First-principles data

| crystal | symmetry | case | method | remark | result | expt. |
|---|---|---|---|---|---|---|
| As2Li4Se3 | P2/c | - | r2SCAN | - | density 3.52 g/cm³; energy above competing phases 33 meV/atom; cohesive energy 3.13 eV/atom | - |
| CrO2 | Pnma | - | r2SCAN+U | - | largest atomic moment 1.88 μB; magnetisation 0.75 T; size of the spin polarisation at Fermi level 100 %; lead of parallel spins over the best other order 68 meV per magnetic atom | CrO2 (rutile, P42/mnm): saturation magnetisation = 0.647 T (293 K) |
| sodium iron selenide (NaFeSe2) | C2/c | - | r2SCAN | - | density 3.99 g/cm³; energy above competing phases -18 meV/atom; cohesive energy 3.49 eV/atom | - |
| intermetallic CsTl | I4/mmm | - | PBE | - | formation energy -0.07 eV/atom | - |
| calcium zirconium silicide (Ca2ZrSi6) | P-3m1 | - | r2SCAN | - | volume 19.4 Å³/atom | - |
| TlAgS | P63/mmc | - | r2SCAN | - | net magnetic moment 0.00 μB/atom | - |
| bismuth telluride (Bi2Te3) | P-3m1 | - | r2SCAN+rVV10 | - | volume 35.8 Å³/atom | Bi2Te3 (R-3m): volume = 33.95 Å³/atom (diffraction) |
| bismuth cobalt fluoride (BiCoF6) | P-1 | - | HSE06 | - | volume 16.8 Å³/atom | - |
| BaCdSi | P-6m2 | - | linear response in PBEsol | - | electron-phonon coupling λ 0.39 | - |
| intermetallic MgIrGa | Pnma | - | r2SCAN | - | energy above competing phases 20 meV/atom | - |
| intermetallic LaCo4Ni | Cmmm | - | r2SCAN | - | net magnetic moment 1.09 μB/atom | - |
| cubic Cu3N | - | - | r2SCANh | - | formation energy 0.19 eV/atom | formation enthalpy = 74.4 kJ/mol (D0_9, 298.15 K) |
| bismuth manganese selenide (Bi4MnSe7) | C2/m | - | r2SCAN+rVV10 | - | largest atomic moment 4.34 μB; magnetisation 0.00 T; lead of parallel spins over the best other order -16 meV per magnetic atom | - |
| americium ruthenium phosphide (AmRu2P2) | I4/mmm | - | r2SCAN | - | volume 17.0 Å³/atom | - |
| spinel Cr4CuFeS8 | - | transition: Curie | r2SCAN linear response, mean field | - | mean-field Curie temperature by linear response 465 K | - |
| Mn5CuAu3 | C2 | - | r2SCAN | - | volume 15.3 Å³/atom | - |
| KNaSO4 | Cc | - | HSE06 | - | theoretical least direct gap 6.95 eV | - |
| Sr2ScTaO6 | I4/m | - | PBE | - | volume 13.4 Å³/atom | - |
| CCl2F6Si | P-42m | - | r2SCAN+rVV10 | - | formation energy -2.26 eV/atom | - |
| intermetallic Th2Co15Al2 | R-3m | - | r2SCAN | - | formation energy -0.13 eV/atom | - |
| intermetallic LiCa2CuPb5 | P4/mmm | - | PBE | - | net magnetic moment 0.00 μB/atom | - |
| intermetallic RhIrAl2 | P4/mmm | - | r2SCAN | - | density 10.90 g/cm³; energy above competing phases -1 meV/atom; states at Fermi level 0.26 per eV per atom | - |
| nickel cobalt chloride (NiCo2Cl6) | P-3m1 | - | r2SCAN+U | the magnetic order is undecided | largest atomic moment 2.67 μB; magnetisation 0.12 T; lead of parallel spins over the best other order 0.0 meV per magnetic atom | - |
| Na2HgSnS4 | Pmn21 | - | r2SCAN | - | density 3.77 g/cm³; energy above competing phases 43 meV/atom; cohesive energy 3.00 eV/atom | - |
| Li3RhO3 | P-1 | - | r2SCAN | - | volume 8.8 Å³/atom | - |
| B3HO5 | P2_1 | - | r2SCAN | - | volume 7.1 Å³/atom | - |
| LiBi3O4Br2 | Amm2 | - | HSE06 | - | theoretical band gap 3.31 eV | - |
| tantalum rhodium boride (Ta4RhB4) | C2/m | - | PBE | - | volume 11.7 Å³/atom | - |
| calcium beryllium nitride (CaBe2N2) | I4/mcm | - | HSEsol | - | theoretical least direct gap 3.78 eV; density 2.80 g/cm³; energy above competing phases -86 meV/atom | - |
| lithium manganese silver arsenide (Li3MnAgAs2) | I2_12_12_1 | - | r2SCAN | - | largest altermagnetic splitting 0.27 eV; mean altermagnetic splitting 0.050 eV; lead of the best altermagnetic order over the best other 16.8 meV per magnetic atom | - |
| CuSO4·H2O | P-1 | - | r2SCAN+rVV10 | - | bulk modulus 54 GPa | - |
| strontium indium selenide (SrIn2Se4) | Cccm | - | r2SCAN | - | formation energy -1.21 eV/atom | - |